Calculated properties

In4Al2N3P3 in No. 156 | r²SCAN | mass density 4.835 g/cm³ | mean nearest-neighbor separation 2.191 Å | a-axis length 3.728 Å | c lattice constant 18.50 Å | average of the 4 shortest interatomic distances from the P site 2.421 Å
Rh7Au2 in P-31m | LDA (VWN) | density of electronic states g(E) within roughly 0.2 eV on either side of the Fermi level 1.687 states/eV per atom
stannite Cu2HgGeS4 in I-42m, -2% biaxial strain in the (100) plane | PBEsol | atomic volume 19.4 Å^3/atom; vs experimental value: unstrained Cu2HgGeS4 (I-42m): volume = 19.84 Å³/atom (diffraction)
Sc5AsSe4 in No. 71 | HSE03 | atomic volume 20.2 Å^3/atom
4BS (Pb5SO8), (001) plane strained biaxially by +2% | PBEsol | d_max from S to its first coordination shell 1.502 Å | strain along the (001) plane normal -1.624 %
Cr3MnSe8 in No. 166, (0001) plane strained biaxially by -1.5% | r2SCAN-L | density of electronic states g(E) within roughly 0.4 eV on either side of the Fermi level 0.485 states/eV per atom | spin polarization near the Fermi level 65.04 % | highest spin moment of any atom 3.063 μB
Ruddlesden–Popper Sr4Cr3O10, (001) plane strained biaxially by +0.8% | PBEsol (remark: not the ground state) | atomic volume 11.7 Å^3/atom
MnB4 in No. 58, +0.75% strain applied along the [100] axis | r²SCAN | net spin moment 0.13 Bohr magnetons per atom